{"formula": "orthorhombic Co1 Pt1 Si2", "sg": "#26", "xc": "vdW-DF-C09", "average volume per atom [Å^3/atom]": 13}
{"formula": "monoclinic Bi1 Cu4 In3", "sg": "#8", "xc": "PBEsol", "average volume per atom [Å^3/atom]": 19}
{"formula": "dry ice (carbon dioxide)", "xc": "LDA", "average volume per atom [Å^3/atom]": 12, "measured": "volume 14.82 Å³/atom (150 K, diffraction)"}
{"formula": "Ag2CrS2F", "sg": "P-3m1", "case": "spins parallel", "xc": "PBEsol", "average volume per atom [Å^3/atom]": 16}
{"formula": "monoclinic Hg1 Li2 S3 Se1 Si1", "sg": "#8", "case": "Cm ordered phase, 67% dissimilar pairs", "xc": "PET-OMat-S (machine-learned potential)", "average volume per atom [Å^3/atom]": 22}
{"formula": "Ba2Sr2Se3Te", "sg": "Pmmm", "case": "+2% biaxial strain in the (001) plane", "xc": "HSE06", "average volume per atom [Å^3/atom]": 37}
{"formula": "Rb3NbO8", "sg": "I-42m", "xc": "MACE-MPA-0 (machine-learned potential)", "average volume per atom [Å^3/atom]": 18}
{"formula": "monoclinic C13H10N4O5", "sg": "#5", "case": "P = 1.5 GPa", "xc": "PET-MAD-S 1.6+D3(BJ) (machine-learned potential)", "average volume per atom [Å^3/atom]": 9, "measured": "C13H10N4O5 (C2) at ambient pressure: volume 9.89 Å³/atom (120 K, diffraction)"}
{"formula": "cubic Sc3 Tl1", "sg": "#221", "xc": "optPBE-vdW", "average volume per atom [Å^3/atom]": 23}
{"formula": "Cs2La2SSe3", "sg": "P3m1", "xc": "B3LYP", "average volume per atom [Å^3/atom]": 37}
{"formula": "monoclinic Co3 Fe3 Ni2 Pt2", "sg": "#6", "xc": "EAM (force field)", "remark": "doubtful: it relaxed to a cell whose proportions differ from the given one's by over 8%", "average volume per atom [Å^3/atom]": 11}
{"formula": "tetragonal Sc3 Zn4", "sg": "#139", "xc": "PBEsol", "average volume per atom [Å^3/atom]": 17}